Calculated properties

Q: What does r²SCANh give for Ca7Zr3Sb2O18 (space group P1)?
A: The theoretical band gap is 5.1 eV.

Q: What does r²SCAN+rVV10 give for TiCl2F (space group P42/mmc)?
A: The theoretical band gap is 0.5 eV.

Experimentally, Zn3In2S6 (P3m1) has a band gap of 2.74 eV (powder, diffuse reflectance).
Q: What does GGA-PBE give for Zn3In2S6 (space group P3m1)?
A: The theoretical band gap is 0.1 eV.

Task: estimate the HSE06+D3 result for NaSbTeSe (space group Cc).
Answer: theoretical band gap 0.4 eV

Task: estimate the vdW-DF3-opt2 result for LiCuPO4 (space group I-4).
Answer: theoretical band gap 0.3 eV

Q: What does r²SCAN+D4 give for S18Cl2 (space group C2)?
A: The theoretical band gap is 2.1 eV.

Q: What does HSE give for LuAsO3 (space group R3c)?
A: The theoretical band gap is 3.4 eV.

Q: What does r²SCAN give for MgAu2F8 (space group P-1)?
A: The theoretical band gap is 1.7 eV.

Q: What does r²SCAN+rVV10 give for InTe2 (space group P-3m1)?
A: The theoretical band gap is 0.0 eV.

Q: What does HSEsol give for SrAl2S4 (space group I-4)?
A: The theoretical band gap is 5.0 eV.

When Rh2O3 (corundum, R-3c) is measured, the optical gap is 1.22 eV (298 K, indirect, reflectance).
Q: What does DD-r²SCANH with spin-orbit coupling give for Rh2O3 (space group Fddd)?
A: The theoretical band gap is 1.0 eV.

Task: estimate the HSE result for SiH3F (space group Cmc21).
Answer: theoretical band gap 7.1 eV

Task: estimate the HSE06+D3 result for K2LaBiSe4 (space group P2/m).
Answer: theoretical band gap 2.5 eV

Task: estimate the HSEsol result for vacancy-ordered double perovskite Rb2PdBr6.
Answer: theoretical band gap 1.5 eV

Measurements on Rb3Sb (Fm-3m) find a band gap of 1.0 eV (β).
Q: What does HSE give for cubic Rb3Sb (space group Fm-3m)?
A: The theoretical band gap is 1.1 eV.

Q: What does r²SCANh give for CaCuO2Br (space group Cmcm)?
A: The theoretical band gap is 1.9 eV.

Q: What does r²SCAN+rVV10 give for ThCoGaH2 (space group P-6m2)?
A: The theoretical band gap is 0.0 eV.

Q: What does HSE give for Mg4Mn2As2Te3 (space group I-4m2)?
A: The theoretical band gap is 1.9 eV.

Q: What does HSE give for K4MgTe3O12 (space group R-3m)?
A: The theoretical band gap is 3.2 eV.

Task: estimate the r²SCAN+U result for InCrO3 (space group R3c).
Answer: theoretical band gap 2.3 eV

Q: What does r²SCAN give for TbCr2Si2 (space group I4/mmm) (remark: 4f levels left out)?
A: The theoretical band gap is 0.0 eV.

Task: estimate the r²SCAN+rVV10 result for RbAuS3 (space group C2/c).
Answer: theoretical band gap 0.9 eV

Task: estimate the HSE result for RbInH2 (space group Pnma).
Answer: theoretical band gap 1.8 eV

Q: What does HSE give for CaY4ON4 (space group I4/mmm)?
A: The theoretical band gap is 1.3 eV.

Task: estimate the HSE result for CsNbF6 (space group P63/mmc).
Answer: theoretical band gap 7.9 eV

Task: estimate the r²SCAN result for Pb2TiTcO6 (space group Pnc2).
Answer: theoretical band gap 1.3 eV

Q: What does HSE give for Rb2PdI5Br (space group Fmm2)?
A: The theoretical band gap is 0.8 eV.

In the lab, SbAs (R3m) shows a band gap of 0 eV (metallic, no gap).
Task: estimate the r²SCAN result for SbAs (space group R3m).
Answer: theoretical band gap 0.0 eV

Q: What does HSE give for NaBa2InS4 (space group Ama2)?
A: The theoretical band gap is 3.5 eV.

Task: estimate the G0W0 with spin-orbit coupling result for LuSF (space group P63/mmc).
Answer: theoretical band gap 4.3 eV

Q: What does HSE give for AgAuBr4 (space group P21/c)?
A: The theoretical band gap is 1.4 eV.

Q: What does r²SCAN give for Cs3AgO2 (space group C2/c)?
A: The theoretical band gap is 1.8 eV.